DFT results

With r2SCANh, we obtain for NaRuF₆ [R3̄] a magnetic moment of 0.4 μB/atom.
Calculations on Hf₂V₃Co [R3̄m] (uniaxially strained by -1% along [112̄0]) with r2SCAN meta-GGA yield a computed band-gap energy of 0.0 eV.
With HSE06 hybrid DFT, we obtain for LaPt2Cd2 [I4/mmm] (on the lattice of LaPt2Sn2) a computed band-gap energy of 0.0 eV.
Calculations on ZnY₂GeO₆ [R3̄] with G0W0+BSE yield a n(589 nm) with excitonic effects of 2.037.
Calculations on AlPt2In [Pmm2] with r2SCAN meta-GGA yield a computed band-gap energy of 0.0 eV.
Calculations on t-Se with HSE06+D3 (remark: without LO-TO splitting) yield a highest-frequency Γ mode without LO–TO splitting of 265 cm^-1. Experiment gives Se (P3121) a highest zone-centre phonon of 237 cm⁻¹ (trigonal selenium, single crystal, A1, Raman).
With GW (G0W0 from r2SCAN), we obtain for ZnTe [F4̄3m] a computed lowest direct band-gap energy E_dir of 2.436 eV. Measurements on ZnTe (F-43m) find a band gap of 2.3 eV (bulk).
With HSE06 hybrid DFT, we obtain for NbP [Cmcm] a density of states within about 0.2 eV of the Fermi energy of 0.395 states/eV per atom and a ⟨vF⟩ of 5.107 10⁵ m/s.
Calculations on beta-MoB [Cmcm] (+1.2% biaxial strain in the (100) plane) with HSEsol (remark: without LO-TO splitting) yield a highest-frequency Γ mode without LO–TO splitting of 679 cm^-1.
Calculations on ordered Sn₀.₅Si₃.₅Ge₃C [Imm2] with r2SCAN meta-GGA yield a lattice parameter a of 7.538 Å, a cell length b of 7.585 Å, a c-axis length of 10.65 Å, a density ρ of 4.228 g/cm3 and an avg. NN distance rNN of 2.200 Å.
Calculations on InSbS4 [P2/m] (-1.5% uniaxial strain along [010]) with optPBE-vdW yield a min. optical phonon freq. at Γ (imag. as negative) of 67.15 cm^-1.
With PET-OMAD-S (machine-learned potential), we obtain for PtIn [R3̄m] an atomic volume of 17 Å³/atom.
Calculations on 1T-HfTe2 [P-3m1] with HSE06+D3(BJ) yield an atomic volume of 28 Å³/atom.
Calculations on SrFeOsO₆ [P312] with rMGGAC (remark: doubtful) yield a maximum atom-resolved spin moment of 1.836 Bohr magnetons.
Calculations on Sr₂AuBiO₆ [C2/m] (+0.8% biaxial strain parallel to (010)) with GGA-PBEsol yield a static dielectric constant of 17.
With DFT-LDA, we obtain for ordered ZnSe₀.₅Te₀.₅ [R3̄m] (in the Sn₂SeTe lattice) a density of states within about 0.2 eV of the Fermi energy of 0.858 states/eV per atom.
Calculations on Pt₇Au [Fm3̄m] with PBEsol+SOC yield a computed band-gap energy of 0.0 eV.
With r2SCAN meta-GGA, we obtain for CrZnAl₂ [I4̄m2] (remark: doubtful: a missing or small moment may come from starting with too little spin, or none) a density ρ of 5.308 g/cm3, an avg. NN distance rNN of 2.556 Å, a lattice parameter a of 3.615 Å, a c-axis length of 8.202 Å and an average distance from the Cr site to its 12 nearest neighbors of 2.674 Å.
Calculations on TiRh₃ [Pm3̄m] (uniaxially strained by -1.5% along [111]) with r2SCAN meta-GGA yield an atomic volume of 14 Å³/atom. Experiment gives unstrained TiRh3 (Pm-3m) a volume of 13.96 Å³/atom (diffraction).
Calculations on RhCu₃ [Pmm2] with rMS-RPBEl (remark: doubtful: it includes the strain energy of another functional's geometry) yield a formation energy from the elements of 0.1 eV/atom.
With HSE06 hybrid DFT, we obtain for CsRb2I3 [P-3m1] a formation energy from the elements of -1.7 eV/atom.
With PET-OMat-S+D3(BJ) (machine-learned potential), we obtain for CuZnScSe₃ [Cm] (remark: without LO-TO splitting) a highest-frequency Γ mode without LO–TO splitting of 294 cm^-1.
With PET-OMat-S (machine-learned potential), we obtain for GaBNSb [P3m1] a formation energy from the elements of 0.1 eV/atom.
With r2SCAN meta-GGA, we obtain for Mg₂PbGePAs₃ [P1] a formation energy from the elements of -0.3 eV/atom.